hexagonal hafnium ruthenium nitride (HfRuN$_{2}$) in P$\bar{6}$m2, same cell size and shape as HfZrN$_{2}$ | rVV10 | DOS near E$_{F}$ (about ±0.2 eV): 0.902 states/eV per atom
tetragonal I$_{2}$K$_{4}$O in I4/mmm, (100) plane strained biaxially by +1% | PBE | volume per atom: 37 Å^3/atom
monoclinic Sb$_{3}$ScSeTe$_{5}$ in Pm | PET-OMat-S+D3(BJ) (machine-learned potential) (remark: without LO-TO splitting) | highest optical phonon frequency at Γ: 225 cm-1
indium aluminum gallium selenide (In$_{3}$Al$_{2}$GaSe$_{6}$), ultrathin sheet | PBE0@PBE | calculated E$_{gap}$: 3.3 eV
monoclinic cadmium zinc chloride (Cd$_{2}$ZnCl$_{6}$) in C2/m, (010) plane strained biaxially by +0.8% | PBE+D3(BJ) | volume per atom: 24 Å^3/atom
cubic intermetallic NiFe in Pm$\bar{3}$m, under 2.5 GPa pressure | PBE (remark: without LO-TO splitting) | highest optical phonon frequency at Γ: 215 cm-1
tetragonal barium strontium titanium oxide (BaSrTi$_{2}$O$_{6}$) in P4/mmm | rev-vdW-DF2 | volume per atom: 12 Å^3/atom
hexagonal manganese boride (MnB$_{2}$) in P6/mmm | PBEsol | volume per atom: 7 Å^3/atom [measured: volume = 7.92 Å³/atom (diffraction)]
triclinic O$_{8}$P$_{4}$Zr$_{7}$ in P$\bar{1}$, +1% uniaxial deformation along [010] | HSE06@PBE | calculated minimum direct energy gap: 1.666 eV
W₂SSeTe₂ in #156, ε_biax = -1.5% in the (0001) plane | r2SCAN+D3(BJ) | lowest zone-centre optic mode frequency (negative when imaginary): 23.12 cm-1
tetragonal lead titanium tin oxide (Pb$_{2}$TiSnO$_{6}$) in I4mm | HSE06 | calculated minimum direct energy gap: 4.209 eV
Y5Rh11Co4C4 in P4/mmm | PBE | volume per atom: 14 Å^3/atom